[PBEsol] Ba2Br5 (Ibam, #72): volume = 31.3 Å³ per atom
[PET-OMat-S+D3(BJ) (machine-learned potential)] SrAg2GeS3Se (P1, #1): volume = 22.6 Å³ per atom
[r2SCAN] Ga6NP4As (R3, #146): volume = 18.8 Å³ per atom
[MS-B86bl] CsTlSe (P4/nmm, #129): volume = 41.2 Å³ per atom
[PET-OMat-S (machine-learned potential)] L12 Pt3Cu (Pm-3m, #221): volume = 14.7 Å³ per atom
[AM05] TiNbWAg (Pmmm): volume = 16.3 Å³ per atom
[optB88-vdW] MgO2 (Immm, #71): volume = 9.9 Å³ per atom
[PBEsol] SrRhCoAs2 (I-4m2): volume = 18.4 Å³ per atom
[r2SCAN+rVV10] MnSnNi10 (C2/m, #12): volume = 11.3 Å³ per atom
[PBEsol+D3(BJ)] alpha-CdP2, -1.5% [010] uniaxial strain: volume = 22.0 Å³ per atom [observed: unstrained CdP2 (Pna21): volume = 23.07 Å³/atom (diffraction)]
[SevenNet-0 (machine-learned potential)] InAl3P2As2 (R3m, #160): volume = 23.4 Å³ per atom
[PBEsol] In2BAlSb2P2 (P1, #1): volume = 23.5 Å³ per atom
[PBEsol] YScN2 (Pmmn, #59): volume = 12.7 Å³ per atom
[HISS] Re2S2TeSe (Imm2, #44): volume = 19.8 Å³ per atom
[PET-MAD-S 1.6+D3(BJ) (machine-learned potential)] SrMgZn2H4F4 (Cmmm, #65): volume = 11.8 Å³ per atom
[BEEF-vdW] Ga2O3 (R3m, #160), biaxially strained by -1.5% in the (0001) plane: volume = 10.5 Å³ per atom [observed: unstrained Ga2O3 (C2/m): volume = 10.44 Å³/atom (273 K, diffraction)]